At the HISS level, In_Y in rock-salt yttrium nitride (Fm-3m, #225) (on 1 of 16 sublattice sites) shows a theoretical max. energy gap near EF of 1.908 eV and a theoretical energy gap between occupied and unoccupied states of 1.908 eV. Experiment gives undoped YN (Fm-3m) a band gap of 1.5 eV. At the HSE level, Si substituting for In in Ag2BiInS4 (Pmn21) (1 in 4) shows a theoretical max. energy gap near EF of 1.477 eV and a theoretical energy gap between occupied and unoccupied states of 0.000 eV. According to HISS, Li substituting for Si in Ni2SiO4 (Fd-3m) (1 in 4) has a theoretical max. energy gap near EF of 2.347 eV, a theoretical energy gap between occupied and unoccupied states of 0.000 eV, a net spin magnetisation per cell of 13 μB and a highest spin magnetic moment among all atomic sites of 1.739 μB. At the HSE level, As_Se in BaAg2GeSe4 (I222, #23) (on 1 of 16 sublattice sites) shows a theoretical max. energy gap near EF of 0.793 eV and a theoretical energy gap between occupied and unoccupied states of 0.000 eV. As measured, undoped BaAg2GeSe4 (I222) has a band gap of 1.57 eV (298 K, diffuse reflectance). At the evGW0@r²SCAN level, Cd_Ta (3-fold site) in hexagonal perovskite Ba5Ta4O15 (on 1 of 4 sublattice sites) (remark: doubtful) shows a theoretical max. energy gap near EF of 2.002 eV. When undoped Ba5Ta4O15 (P-3m1) is measured, the band gap is 3.98 eV (powder, UV-vis diffuse reflectance). At the r²SCAN level, In_Al in Al2O3 (alumina) (Pbcn, #60) (on 1 of 16 sublattice sites) (remark: doubtful: the cell isn't fully relaxed) shows a theoretical max. energy gap near EF of 5.661 eV and a theoretical energy gap between occupied and unoccupied states of 5.661 eV. Experiment gives undoped Al2O3 (α (sapphire), R-3c) a band gap of 8.8 eV. According to GW (G0W0@HSE06), Zn_Cd in ordered Cd0.25Hg0.75S (Pmn2_1, #31) (on 1 of 4 sublattice sites) has a theoretical max. energy gap near EF of 0.737 eV and a theoretical energy gap between occupied and unoccupied states of 0.737 eV. According to DD-RSH-CAM, B8 magnesium telluride has a theoretical max. energy gap near EF of 1.600 eV and a theoretical energy gap between occupied and unoccupied states of 1.600 eV. In the lab, MgTe (F-43m) shows a band gap of 3.6 eV.